Computed values

We ran LDA on body-centered cubic niobium metal and found that its electronic density of states near the Fermi level (within about 0.2 eV) is 1.440 states/eV per atom and its average vF is 5.868 10⁵ m/s.
We ran LDA on Ti2AlN MAX phase and found that its electronic density of states near the Fermi level (within about 0.2 eV) is 0.465 states/eV per atom.
We ran rev-vdW-DF2 on 3R-calcium disilicide in R-3m and found that its electronic density of states near the Fermi level (within about 0.2 eV) is 0.225 states/eV per atom and its average vF is 4.110 10⁵ m/s.
We ran r²SCAN on N3 V1 W2 in P-6m2 and found that its electronic density of states near the Fermi level (within about 0.2 eV) is 0.475 states/eV per atom, its isotropic shear modulus μ (Hill approximation) is 216.2 GPa, its E_Hill is 544.7 GPa, its C11 is 680.8 GPa, its C12 is 173.3 GPa and its C13 is 228.4 GPa.
When yttrium hypocarbide in R-3m is calculated with LDA (VWN), the electronic density of states near the Fermi level (within about 0.2 eV) is 0.945 states/eV per atom and the average vF is 2.301 10⁵ m/s.
When Hf1 N2 Ta1 in P-6m2 (keeping the HfMoN2 lattice) is calculated with r²SCAN, the electronic density of states near the Fermi level (within about 0.2 eV) is 0.283 states/eV per atom, the average vF is 5.250 10⁵ m/s, the direction-averaged ωp is 4.487 eV, the ħω_p,ab is 3.853 eV, the Drude plasma energy ħω_p along the c axis is 5.541 eV and the directionally averaged resistivity–mean free path product is 13.61 10⁻¹⁶ Ω m².
When NbSi2 in P6422 (on the lattice of CrSi2) is calculated with GGA-PBE, the electronic density of states near the Fermi level (within about 0.2 eV) is 0.378 states/eV per atom.
We ran GGA-PBE on epsilon-zirconium(II) hydride in I4/mmm (4 GPa) and found that its electronic density of states near the Fermi level (within about 0.2 eV) is 0.193 states/eV per atom, its average vF is 4.548 10⁵ m/s, its direction-averaged ωp is 3.756 eV, its ħω_p,ab is 3.697 eV, its Drude plasma energy ħω_p along the c axis is 3.870 eV and its directionally averaged resistivity–mean free path product is 19.19 10⁻¹⁶ Ω m².
We ran GGA-PBEsol on C2 Re1 in P6_3/mmc (keeping the ReB2 lattice) and found that its electronic density of states near the Fermi level (within about 0.2 eV) is 0.591 states/eV per atom.
When 1T-lithium titanium disulfide in P-3m1 (biaxially strained by -0.8% in the (11-20) plane) is calculated with GGA-PBE, the electronic density of states near the Fermi level (within about 0.2 eV) is 0.530 states/eV per atom, the average vF is 3.584 10⁵ m/s, the direction-averaged ωp is 3.708 eV, the directionally averaged resistivity–mean free path product is 14.74 10⁻¹⁶ Ω m², the strain energy per atom is 0.923 meV/atom and the mean in-plane stress σ∥ (positive = tensile) is -1.206 GPa.
We ran GGA-PBE on hexagonal titanium diboride and found that its electronic density of states near the Fermi level (within about 0.2 eV) is 0.135 states/eV per atom, its Drude plasma energy ħω_p along the c axis is 3.364 eV, its directionally averaged resistivity–mean free path product is 23.21 10⁻¹⁶ Ω m², its basal-plane ρλ is 21.22 10⁻¹⁶ Ω m² and its c-axis resistivity scaling figure of merit (ρ0λ) is 28.55 10⁻¹⁶ Ω m².
We ran GGA-PBEsol on Ca1 Ir1 Si3 in I4mm and found that its electronic density of states near the Fermi level (within about 0.2 eV) is 0.373 states/eV per atom, its direction-averaged ωp is 4.408 eV, its ħω_p,ab is 4.188 eV, its Drude plasma energy ħω_p along the c axis is 4.819 eV, its directionally averaged resistivity–mean free path product is 15.55 10⁻¹⁶ Ω m² and its basal-plane ρλ is 17.28 10⁻¹⁶ Ω m².
When face-centered cubic rhenium is calculated with GGA-PBEsol, the electronic density of states near the Fermi level (within about 0.2 eV) is 0.839 states/eV per atom, the average vF is 7.448 10⁵ m/s, the isotropic shear modulus μ (Hill approximation) is 199.7 GPa, the E_Hill is 511.8 GPa, the C11 is 596.0 GPa and the C12 is 287.1 GPa. When Re (P63/mmc) is measured, the shear modulus is 178 GPa. When Re (hcp, P63/mmc) is measured, the Young's modulus is 460 GPa (293 K, in tension).
When Hf2 N3 Ti1 in P-3m1 is calculated with LDA, the electronic density of states near the Fermi level (within about 0.2 eV) is 0.335 states/eV per atom.
We ran vdW-DF2 on A15 Nb3Sb (-2.4% [001] uniaxial strain) (remark: doubtful) and found that its electronic density of states near the Fermi level (within about 0.2 eV) is 0.471 states/eV per atom.
We ran GGA-PBE on C2 Hf1 Ti1 W1 in R3m and found that its electronic density of states near the Fermi level (within about 0.2 eV) is 0.295 states/eV per atom.